Calculated properties

Measurements on FeSe2 (Pnnm) find a = 4.801, b = 5.787, c = 3.586 Å (single crystal, on the paper's own axes) and a density of 7.134 g/cm³ (300 K). According to PBEsol, marcasite-type FeSe2 [Pnnm] has a lattice constant a of 4.726 Å, a lattice constant b of 5.694 Å, a lattice constant c of 3.549 Å, a density of 7.435 g/cm³, a mean distance to the nearest neighbour of 2.330 Å and a mean distance from Se to its 4 nearest neighbours of 2.395 Å.